crystal	symmetry	system	measured	theory	remark	calculated band gap E_g [eV]
cubic KPrPd₆O₈	Pm3̄, No. 200	-	-	HSE06	4f levels left out	0.39
triclinic Cs₈Na₂In₂OS₇	P1, No. 1	-	-	HSE06	-	3.57
Ca2Sn3GeP4	C2/m	-	-	HSE06	-	0.00
monoclinic KGe₃₀MoTe₈Se₂₄	Cm, No. 8	-	-	HSE06	-	0.40
orthorhombic In₃AsSe₃	Pmn2₁, No. 31	-	-	HSE06	-	1.01
orthorhombic WMoO₆	Pnma, No. 62	-	-	HSE06	-	2.66
rhombohedral MgB₁₆N₁₆	R3m, No. 160	start: r²SCAN	-	GW (G₀W₀@r2SCAN)	-	3.30
orthorhombic Na₂MgO₂	Ibam, No. 72	-	-	r²SCAN	-	3.14
SrLu2Se4	Pnma	-	-	r2SCAN+rVV10	-	1.72
monoclinic V₃₂N₃	P2/m, No. 10	-	-	r²SCAN	-	0.00
monoclinic KCuSi₄O₉	C2/m, No. 12	-	-	HSE06	-	4.40
triclinic Ba₂₃Sr₆CuO₃₀	P1, No. 1	-	-	PBE0	-	3.31
Li2MoTe2	R-3c	-	-	HSE06	-	1.98
tetragonal BaPtSb	I4₁md, No. 109	-	BaPtSb (P-6m2): band gap = 0 eV (a metal, no gap)	r²SCAN	-	0.00
hexagonal CsHf₈Sb₄Te₈	P6̄m2, No. 187	-	-	r2SCAN+rVV10	-	0.00
cubic CsNaMoO₄	F4̄3m, No. 216	-	-	HSE06	-	5.70
monoclinic Cs₃K(SO₄)Te	P2₁/m, No. 11	-	-	HSE06	-	3.35
orthorhombic Cs₄PdTe₂Cl₂	Cmmm, No. 65	-	-	DD-r2SCANH with spin-orbit coupling	-	1.54
monoclinic Ba₃O(TeO₃)₂	P2/c, No. 13	-	-	r²SCAN	-	2.73
trigonal LuCuS₂	P3m1, No. 156	-	-	PBEsol	-	1.19
hexagonal Sr₂La₃Ge₃	P6₃/mcm, No. 193	-	-	r²SCAN	-	0.00
hexagonal Mg₂InPSe₂	P6₃mc, No. 186	-	-	HSE06	-	2.46
LiMgInTeO6	R3	-	-	HSE06	-	3.74
trigonal Hf₅SiN₃	P3m1, No. 156	-	-	r²SCAN	-	0.00